optB88-vdW predicts that ZnO (zinc oxide) has a volume of 12 Å³/atom. In experiments on it, the volume is 11.90 Å³/atom (293 K, diffraction).
optB88-vdW predicts that In₄P₆S₁₈ (space group P2₁/c) has a volume of 23 Å³/atom. In experiments on In4P6S18 (P21/c), the volume is 22.39 Å³/atom (diffraction).
revTPSS predicts that perovskite KMgF3 (space group Pm-3m) has a volume of 13 Å³/atom. When KMgF3 (Pm-3m) is measured, the volume is 12.70 Å³/atom (diffraction).
PET-OMATPES (a learned potential that was trained on r2SCAN), at its own relaxed structure and not DFT's predicts that tetragonal PtS has an E_form of -0.5 eV atom⁻¹. When it is measured, the formation enthalpy is -81.6 kJ/mol, or -0.423 eV/atom (cooperite).
PBEsol predicts that hexagonal CrH has an E_form of -0.1 eV atom⁻¹. In experiments on CrH (P63/mmc), the formation enthalpy is -6 kJ/mol, or -0.031 eV/atom (298 to 423 K).
PBEsol gives Bi₂Ba₃TeO₉ (space group P-3c1) a volume of 16 Å³/atom. Measurements on it find a volume of 16.41 Å³/atom (diffraction).
revPBE predicts that Sc₅Pb₃ intermetallic (space group P6₃/mcm) has a total magnetic moment per atom of 0.0 μB/atom.
RPBE predicts that rhombohedral Sb₂Te₃ (space group R-3m) (remark: it relaxed far from the starting structure) has an E_form of -0.1 eV atom⁻¹. In experiments on Sb2Te3 (R-3m), the formation enthalpy is -56.5 kJ/mol (rhombohedral, 298 K).
B3LYP gives SmNaP₂S₆ (space group P2₁/c) (remark: 4f levels left out) a calculated band gap of 4.0 eV.
SCAN gives MoSi2-type Al₂Os a volume of 14 Å³/atom.
SCAN predicts that hexagonal close-packed Os has a rigidity modulus μ of the isotropic aggregate of 301 GPa, a polycrystalline Young's modulus E of 742 GPa, an effective isotropic Poisson ratio of 0.234, a C11 of 843 GPa, a C12 of 259 GPa and a C13 of 261 GPa. As measured, it has a shear modulus of 275.2 GPa (single crystal, Hill average of measured single-crystal constants), a Young's modulus of 675.2 GPa (single crystal, Hill average of measured single-crystal constants), a Poisson's ratio of 0.253 (A3 (hcp)), a C11 of 749.5 GPa (single crystal, 300 K), a C12 of 229.9 GPa (single crystal, 300 K) and a C13 of 217.8 GPa (single crystal, 300 K).
revPBE predicts that orthorhombic LaGaO3 (space group Pnma) has a bulk elastic modulus of 145 GPa. In the lab, it shows a bulk modulus of 172 GPa (isothermal equation of state from diffraction to 2.2 GPa).
r2SCAN+rVV10 gives MoCdTeO₆ (space group P-42₁m) a cohesive energy E_coh of 4.67 eV atom⁻¹.
MS2 gives Pd₂TiIn intermetallic (space group Fm-3m) a total magnetic moment per atom of 0.0 μB/atom.
r2SCAN gives ScAu₂ intermetallic (space group I4/mmm) a volume of 18 Å³/atom.
r2SCAN+D4 gives EuIn₂As₂ (europium indium arsenide) (space group P6₃/mmc) a P-wave velocity of 3.86 km/s, a shear wave velocity of 2.24 km/s and a T_Debye of 245 K.
vdW-DF3-opt2 predicts that Bi₂MnTe₄ (bismuth manganese telluride) (space group R-3m) has an E_form of -0.2 eV atom⁻¹.
r2SCAN+rVV10 predicts that Y3Fe5O12 (space group Ia-3d) has a μ_spin(Fe) of 3.82 Bohr magnetons. In experiments on it, the ordered moment is 3.75 μB (garnet, for Fe, octahedral (a) site, polarized neutron diffraction).
AM05 gives MAX-phase V₂GeC a C33 of 309 GPa, a C44 of 161 GPa and a C66 of 94.9 GPa.
rev-vdW-DF2 predicts that rock-salt RbBr (space group Fm-3m) has an E_form of -1.8 eV atom⁻¹. When it is measured, the formation enthalpy is -95.9 kcal/mol (single crystal, 298 K).
G₀W₀@r2SCAN gives cubic perovskite CoRbF₃ (geometry: r2SCAN+U) (remark: by VASP) a calculated band gap of 5.8 eV.
CAM-B3LYP gives wittichenite Cu₃BiS₃ (r2SCAN-optimized structure) a calculated direct gap Eg^dir of 4.53 eV. Measurements on Cu3BiS3 (P212121) find a smallest direct gap of 1.18 eV (film, 80 K, optical absorption onset).
revTPSS gives θ-Fe4Al13 (space group C2/m) a total magnetic moment per atom of 0.0 μB/atom.
r2SCAN predicts that YCo₃B₂ (yttrium cobalt boride) (space group P6/mmm) has an E_form of -0.4 eV atom⁻¹.